DFT results

HgAl₂Po₄ (space group I4̄), +1% (001) biaxial strain
functional: HSE
theoretical minimum direct band gap: 0.851 eV
total energy per atom referenced to zero strain: 0.675 meV per atom
avg. in-plane stress (+ = tension): 0.317 GPa

NiPt₃Te₄ (space group Fmmm), +2% (001) biaxial strain
functional: HSE
electronic DOS in a window of about ±0.2 eV centered on the Fermi energy: 0.079 states/eV per atom

Sr₃PtIn₃Sn₂ (space group P6̄2m), under uniaxial strain of +1% in the [0001] direction
functional: PET-OMat-S (machine-learned potential)
mean atomic volume: 28.7 A^3/atom

TiZr3S6Se2 (space group R-3m)
functional: PET-OMAD-S (machine-learned potential)
C44: 26.73 GPa
Hill-averaged Poisson ratio: 0.235
longitudinal wave velocity of the polycrystalline aggregate: 4.298 km/s
S-wave velocity of the polycrystalline material: 2.531 km/s
Debye temperature (elastic): 297.5 K

Be₂BO₃H (space group R3̄c), +3% biaxial strain parallel to (0001), zero out-of-plane strain
functional: r²SCAN
hole effective mass (harmonic mean over directions): 1.554 m_e
total energy per atom referenced to zero strain: 21.87 meV per atom
avg. in-plane stress (+ = tension): 11.98 GPa

Co₂Ni₂AgAl₅ (space group P2/m), at a pressure of 4 GPa
functional: r²SCAN
electronic DOS in a window of about ±0.2 eV centered on the Fermi energy: 0.458 states/eV per atom

Ti₃Se₄ (space group C2/m), [010]–[001] shear strain: +2.4%
functional: r²SCAN-L
remark: doubtful
magnetization M: 0.03 μB per atom

C₅H₁₀N₁₀O₂ (space group P1̄)
functional: DFT-LDA
remark: doubtful
hole effective mass (harmonic mean over directions): 4.659 m_e

CaB6 (space group Pm-3m)
functional: GGA-PBEsol
bulk modulus K: 153 GPa
observed: bulk modulus 170 GPa (powder, synchrotron XRD in a diamond anvil cell at room temperature)

Ca₅P₈ (space group C2/m), +2% biaxial strain parallel to (001), zero out-of-plane strain
functional: HSE
theoretical band gap Eg: 1.99 eV

Pb₄SbAsBr₂ (space group I4̄m2)
functional: SOGGA
frequency of the lowest Γ-point optical mode (negative values denote imaginary frequencies): 18.33 cm⁻¹

Ti2Co2Cu2GaAl (space group P-4m2)
functional: r²SCAN
electronic DOS in a window of about ±0.2 eV centered on the Fermi energy: 0.867 states/eV per atom

Ti₃VC₂P₂ (space group P6̄m2), P6̄m2-type order, 15% pairs of dissimilar atoms
functional: GGA-PBEsol
theoretical band gap Eg: 0.00 eV

HfSnTe₄ (space group P3̄m1)
functional: HSE12
theoretical band gap Eg: 0.00 eV

HfZrTaTe₆ (space group Cm)
functional: HSE06+D3(BJ)
electronic DOS in a window of about ±0.2 eV centered on the Fermi energy: 0.347 states/eV per atom

Cs₂SrZn₂S₄ (space group C2/m)
functional: PET-MAD-S 1.6 (machine-learned potential)
remark: without LO-TO splitting
highest-frequency Γ mode without LO–TO splitting: 312 cm⁻¹

Cs₂MnCl₄ (space group I4/mmm)
functional: LDA+U
remark: not the ground state
magnetization M: 0.71 μB per atom

L12 TiNi3 (space group Pm-3m)
functional: r²SCAN
crystallographic density Dx: 8.145 g cm⁻³
average distance from each atom to its closest neighbor: 2.527 Å
unit cell dimension a: 3.574 Å
shortest Ni–X distance (X any atom): 2.527 Å

As₂SSe₂ (space group C2/m), at a pressure of 0.5 GPa
functional: r²SCAN+D3(BJ)
remark: doubtful
photon energy at which the absorption coefficient reaches 10 μm⁻¹: 1.252 eV

Hf₂S (space group P6₃/mmc)
functional: WC
electronic DOS in a window of about ±0.2 eV centered on the Fermi energy: 0.455 states/eV per atom

CoAu₇ (space group Fm3̄m)
functional: r²SCAN
remark: not the ground state; doubtful
magnetization M: 0.26 μB per atom

Ga₂AlB₂As₅ (space group Cm), +1% (010) biaxial strain
functional: B3PW91
theoretical band gap Eg: 1.56 eV

ZrSnSe₄, 2D sheet, biaxial strain ε∥ = -0.5%
functional: r²SCAN+rVV10
electronic DOS in a window of about ±0.2 eV centered on the Fermi energy: 0.136 states/eV per atom

LaLu₂Co₂B₂O₃ (space group I4/mmm), constrained to the LaY₂Co₂B₂O₃ lattice
functional: r²SCAN
theoretical band gap Eg: 0.00 eV

titanite-type CaGe₂O₅ (space group C2/c)
functional: HSE
theoretical band gap Eg: 4.58 eV

LiNbO3-type ZnSnO3 (space group R3c), +0.75% biaxial strain in the (11-20) plane
functional: rigid-ion Morse (force field)
mean atomic volume: 11.1 A^3/atom

Ba₂GaNbO₆ (space group P4/mmm), under uniaxial strain of -0.8% in the [100] direction
functional: r²SCAN
remark: without LO-TO splitting
highest-frequency Γ mode without LO–TO splitting: 685 cm⁻¹

Ta₂Pd₃Au₄ (space group C2/m)
functional: r²SCAN-L
electronic DOS in a window of about ±0.2 eV centered on the Fermi energy: 0.416 states/eV per atom

Ir₃AgCu₂ (space group P3m1)
functional: DFT-LDA
theoretical band gap Eg: 0.00 eV

Mg4HfSiO8 (space group P3m1)
functional: rMS-RPBEl
mean atomic volume: 11.8 A^3/atom

GeSiC (space group Ima2), at a pressure of 4.5 GPa
functional: GFN1-xTB (tight binding)
electronic DOS in a window of about ±0.2 eV centered on the Fermi energy: 0.375 states/eV per atom

AsSe (space group P21/c), -2% uniaxial strain along [010]
functional: r²SCAN+D3(BJ)
unit cell dimension a: 6.771 Å
b-axis length: 13.57 Å
length of lattice vector c: 10.09 Å
crystallographic density Dx: 4.813 g cm⁻³
average distance from each atom to its closest neighbor: 2.385 Å
smallest first-neighbour distance of arsenic: 2.380 Å
observed: AsSe (P21/c): a = 6.73 Å (single crystal, single-crystal X-ray diffraction, on the paper's own axes); unstrained AsSe (monoclinic, P21/c): density 4.811 g/cm³